First-principles data

SevenNet-l3i5 (machine-learned potential) run on tetragonal IrNi4 in #87 finished: elastic constant C44 = 129.4 GPa, Hill-averaged Poisson ratio = 0.350, vL (polycrystal) = 5.765 km/s, S-wave velocity of the polycrystalline material = 2.768 km/s, Debye temperature from elastic constants = 410.1 K
Stillinger-Weber (force field) run on tetragonal Zn4SSeTe2 in #82 finished: elastic constant C44 = 41.62 GPa, Hill-averaged Poisson ratio = 0.322, vL (polycrystal) = 4.926 km/s, S-wave velocity of the polycrystalline material = 2.524 km/s, Debye temperature from elastic constants = 288.4 K
PET-MAD-S 1.6 (machine-learned potential) run on SiSe2 in I-42d finished: elastic constant C44 = 30.84 GPa, Hill-averaged Poisson ratio = 0.223, vL (polycrystal) = 3.580 km/s, S-wave velocity of the polycrystalline material = 2.137 km/s, Debye temperature from elastic constants = 237.3 K
SevenNet-l3i5 (machine-learned potential) run on tetragonal TaMoRh2 in #123, superlattice, 1/1 stacking finished: elastic constant C44 = 75.28 GPa, Hill-averaged Poisson ratio = 0.403, vL (polycrystal) = 5.198 km/s, S-wave velocity of the polycrystalline material = 2.097 km/s, Debye temperature from elastic constants = 284.4 K
PET-OMat-S (machine-learned potential) run on SrMg3Ag2 in P6/mmm finished: elastic constant C44 = 21.81 GPa, Hill-averaged Poisson ratio = 0.304, vL (polycrystal) = 3.853 km/s, S-wave velocity of the polycrystalline material = 2.046 km/s, Debye temperature from elastic constants = 233.8 K
DFT-PBEsol run on MnIrPt2 in P4/mmm (remark: not the ground state) finished: elastic constant C44 = 169.2 GPa, Hill-averaged Poisson ratio = 0.281, vL (polycrystal) = 4.989 km/s, S-wave velocity of the polycrystalline material = 2.754 km/s, Debye temperature from elastic constants = 377.8 K
SevenNet-0 (machine-learned potential) run on tetragonal YGaSiGe in #123, superlattice, 1/1 stacking finished: elastic constant C44 = 21.27 GPa, Hill-averaged Poisson ratio = 0.389, vL (polycrystal) = 3.772 km/s, S-wave velocity of the polycrystalline material = 1.609 km/s, Debye temperature from elastic constants = 200.5 K
PET-OMAD-S (machine-learned potential) run on RbScSe2 in R3m finished: elastic constant C44 = 23.94 GPa, max. Γ phonon freq. (computed cell) = 271.2 cm^-1, Hill-averaged Poisson ratio = 0.257, vL (polycrystal) = 4.052 km/s, S-wave velocity of the polycrystalline material = 2.318 km/s, Debye temperature from elastic constants = 256.4 K
PET-MAD-S 1.6 (machine-learned potential) run on tetragonal BaPdAgBiSb in #129, superlattice, 1/1 stacking finished: elastic constant C44 = 27.79 GPa, max. Γ phonon freq. (computed cell) = 169.6 cm^-1, Hill-averaged Poisson ratio = 0.322, vL (polycrystal) = 3.296 km/s, S-wave velocity of the polycrystalline material = 1.688 km/s, Debye temperature from elastic constants = 188.3 K
PET-OMat-S (machine-learned potential) run on trigonal Ca2MgH6 in #164 finished: elastic constant C44 = 42.49 GPa, max. Γ phonon freq. (computed cell) = 1350 cm^-1, Hill-averaged Poisson ratio = 0.202, vL (polycrystal) = 7.200 km/s, S-wave velocity of the polycrystalline material = 4.402 km/s, Debye temperature from elastic constants = 661.7 K
PET-MAD-S 1.6 (machine-learned potential) run on LaZnSi in I41md finished: elastic constant C44 = 34.01 GPa, Hill-averaged Poisson ratio = 0.257, vL (polycrystal) = 4.326 km/s, S-wave velocity of the polycrystalline material = 2.475 km/s, Debye temperature from elastic constants = 289.6 K
PET-OMAD-S (machine-learned potential) run on HfZrCS in P-6m2 finished: elastic constant C44 = 140.1 GPa, Hill-averaged Poisson ratio = 0.224, vL (polycrystal) = 5.968 km/s, S-wave velocity of the polycrystalline material = 3.558 km/s, Debye temperature from elastic constants = 478.0 K
SevenNet-0 (machine-learned potential) run on chalcopyrite MgSnSb2 finished: elastic constant C44 = 11.45 GPa, max. Γ phonon freq. (computed cell) = 235.9 cm^-1, Hill-averaged Poisson ratio = 0.392, vL (polycrystal) = 3.450 km/s, S-wave velocity of the polycrystalline material = 1.454 km/s, Debye temperature from elastic constants = 148.3 K
DFT-PBEsol run on CuAu-ordered CuInSe2 finished: elastic constant C44 = 31.29 GPa, Hill-averaged Poisson ratio = 0.342, vL (polycrystal) = 4.018 km/s, S-wave velocity of the polycrystalline material = 1.971 km/s, Debye temperature from elastic constants = 228.2 K; vs experiment: CuInSe2 (I-42d): Poisson's ratio = 0.35 (polycrystal, 295 K, from pulse-echo speeds of sound), Debye temperature = 222 K (calorimetric, low-temperature heat capacity); CuInSe2 (diamond-like, I-42d): longitudinal speed of sound = 3.77 km/s (literature experiment), transverse speed of sound = 2.1 km/s (literature experiment)
PET-OMAD-S (machine-learned potential) run on tetragonal HfCu in #129 finished: elastic constant C44 = 70.71 GPa, max. Γ phonon freq. (computed cell) = 171.7 cm^-1, Hill-averaged Poisson ratio = 0.311, vL (polycrystal) = 3.994 km/s, S-wave velocity of the polycrystalline material = 2.092 km/s, Debye temperature from elastic constants = 274.3 K
MACE-MPA-0 (machine-learned potential) run on MoCoIr2 in P4/mmm finished: elastic constant C44 = 194.6 GPa, max. Γ phonon freq. (computed cell) = 186.0 cm^-1, Hill-averaged Poisson ratio = 0.255, vL (polycrystal) = 5.908 km/s, S-wave velocity of the polycrystalline material = 3.390 km/s, Debye temperature from elastic constants = 468.0 K